At the HSE06 hybrid DFT level, SrCaMgPAs (space group Cmc21) (+3.6% biaxial strain in the (100) plane) shows a theoretical Eg of 1.86 eV.
According to PET-OMat-S (machine-learned potential), Co1 Pd1 Sn2 (space group P-3m1) has a frequency of the lowest Γ-point optical mode (negative values denote imaginary frequencies) of 135.3 cm^-1.
According to GGA-PBEsol, Fe1 Pd6 Sb1 (space group P4/mmm) (+3% biaxial strain parallel to (001), zero out-of-plane strain) has an avg. NN distance rNN of 2.772 angstrom, a shortest Fe–X distance (X in the first shell) of 2.744 angstrom and a distance from Fe to its farthest first-shell neighbor of 2.858 angstrom.
According to PBEsol+SOC, bixbyite Ni2O3 has a theoretical Eg of 0.00 eV.
At the HSE06 hybrid DFT level, Mo2CrRuN4 (space group P3m1) (P3m1 order with 4% unlike pairs) shows a theoretical Eg of 0.00 eV.
Measurements on Pd1 Se2 (Pbca) find a volume of 21.20 Å³/atom (diffraction). According to optPBE-vdW, Pd1 Se2 (space group C2/c) has a mean atomic volume of 21.4 A^3/atom.
According to r²SCAN+D3(BJ), Mo2Re2SSe7 (space group Cm) (-1.6% uniaxial strain along [001]) has an electronic density of states near the Fermi level (within about 0.4 eV) of 0.186 states/eV per atom, an elastic strain energy of 2.464 meV atom⁻¹ and a uniaxial stress (tension positive) of -2.475 GPa.
According to GGA-PBEsol, ordered HgBeS1.5Te0.5 (space group P4mm) has a R at 589 nm of 36.52 %, a real refractive index (589 nm) of 2.514, an optical extinction coefficient at a wavelength of 589 nm of 1.869, a real refractive index (193 nm) of 1.799 and an optical extinction coefficient at a wavelength of 193 nm of 2.255.
At the GGA-PBEsol level, C3 Mo1 Ta1 Ti2 (space group P-1) ((010)-plane biaxial strain: -1%) shows an electronic density of states near the Fermi level (within about 0.4 eV) of 0.422 states/eV per atom, an elastic strain energy of 3.334 meV atom⁻¹ and a mean in-plane stress σ∥ (positive = tensile) of -4.741 GPa.
According to PET-OMat-S (machine-learned potential), Al5 Co4 Pt1 (space group P4/m) has a mean atomic volume of 12.3 A^3/atom.
According to revTPSS, orthorhombic Ti3Sn has an electronic density of states near the Fermi level (within about 0.2 eV) of 0.940 states/eV per atom.
According to PET-OMat-S (machine-learned potential), O8 Ti3 V1 (space group C222) has a frequency of the lowest Γ-point optical mode (negative values denote imaginary frequencies) of -330.2 cm^-1.
According to HSE06 hybrid DFT, ordered Sn1.5Si1.5C (space group P3m1) has a theoretical Eg of 0.00 eV.
At the r2SCAN meta-GGA level, Pt3 V2 (space group Cmcm) shows a mean atomic volume of 14.3 A^3/atom.
According to HSE06+D3, C7H7IO4 (space group P-1) has a ρ of 2.122 g/cm^3, an avg. NN distance rNN of 1.164 angstrom, a lattice parameter a of 4.080 angstrom, a b of 8.351 angstrom, a lattice parameter c of 13.15 angstrom and a first-shell ⟨d⟩ at the I site of 2.081 angstrom.
According to DFT-LDA, Sc2VAsO8 (space group I-4) (-1% uniaxial strain along [001]) (remark: doubtful) has an electron band mass of 3.17 m0.
According to rVV10, C4Cl3CoO4Ge (space group R3) (at 1.5 GPa) (remark: without LO-TO splitting) has a maximum zone-center phonon frequency (no LO-TO splitting) of 2091 cm^-1.
At the PBEsol+DMFT level, Fe6N (space group P-31m) shows a max. long-lived d moment (PM state) of 1.236 μ_B, a highest instantaneous on-site magnetic moment of the d electrons of 2.158 μ_B and an effective mass enhancement of 2.916.
At the GGA-PBEsol level, N4 Nb3 Zr1 (space group Pm-3m) (lattice fixed to that of ZrSc3N4) shows an electronic density of states near the Fermi level (within about 0.2 eV) of 0.498 states/eV per atom.
When Ca1 F6 Mn1 (R-3) is measured, a = 5.21, c = 14.13 Å (LiSbF6 type) and the density is 3.07 g/cm³ (LiSbF6 type, powder, X-ray density). At the r2SCAN meta-GGA level, Ca1 F6 Mn1 (space group R-3) shows a lattice parameter a of 5.142 angstrom, a lattice parameter c of 14.27 angstrom, a ρ of 3.187 g/cm^3, an avg. NN distance rNN of 1.869 angstrom and a min. NN distance for Mn of 1.811 angstrom.
At the GGA-PBEsol level, AgTlO2 (space group R-3m) (+1.2% biaxial strain in the (11-20) plane) shows a mean atomic volume of 16.3 A^3/atom.
According to GGA-PBEsol, Co5 Ir2 (space group C2/m) has an average distance from the Ir site to its 12 nearest neighbors of 2.525 angstrom.
At the PET-OMAD-S (machine-learned potential) level, Ge3 Pd1 Sr1 (space group I4mm) shows a mean atomic volume of 20.2 A^3/atom.
According to GGA-PBEsol, Sc4TeSe5 (space group C2) (+1.2% uniaxial strain along [100]) (remark: doubtful) has an electron band mass of 1.18 m0.
According to MACE-MPA-0 (machine-learned potential), As6 In7 N1 (space group R3m) ((0001)-plane biaxial strain: -1.6%) has a mean atomic volume of 27.0 A^3/atom.
According to r2SCAN meta-GGA, ordered Hf0.5Zr0.5Ni4As2 (space group Cmmm) ((100)-plane biaxial strain: -1%) has a lattice parameter a of 10.01 angstrom, a b of 9.834 angstrom, a lattice parameter c of 3.686 angstrom, a ρ of 9.509 g/cm^3, an avg. NN distance rNN of 2.386 angstrom and a shortest Ni–X distance (X in the first shell) of 2.304 angstrom.
According to r2SCAN meta-GGA, AuCu2GaS4 (space group C2) has a mean atomic volume of 19.1 A^3/atom.
At the r2SCAN meta-GGA level, Bi2 Ca1 Hg2 Na2 (space group R-3m) shows a ρ of 7.151 g/cm^3, an avg. NN distance rNN of 3.195 angstrom, a lattice parameter a of 5.225 angstrom, a lattice parameter c of 26.66 angstrom and an average distance from the Hg site to its 3 nearest neighbors of 3.104 angstrom.
According to GGA-PBEsol, In4 Sb1 Se3 (space group I4/mmm) ((001)-plane biaxial strain: -0.5%) has an electronic density of states near the Fermi level (within about 0.2 eV) of 0.365 states/eV per atom, an elastic strain energy of 0.494 meV atom⁻¹ and a mean in-plane stress σ∥ (positive = tensile) of -0.581 GPa.
According to HSE12, NbPdSi (space group Pnma) (+2% biaxial strain in the (001) plane) has a mean atomic volume of 15.2 A^3/atom.
At the optB88-vdW level, TiIrO3 (space group R3c) shows an electronic density of states near the Fermi level (within about 0.2 eV) of 0.634 states/eV per atom, an electron spin polarization in an energy window around EF of 65.15 % and a largest local magnetic moment (spin contribution) of 0.575 μ_B.
Experimentally, B1 K3 P2 (C2/c) has a volume of 29.20 Å³/atom (diffraction). At the HSE06 hybrid DFT level, B1 K3 P2 (space group C2/c) shows a mean atomic volume of 29.3 A^3/atom.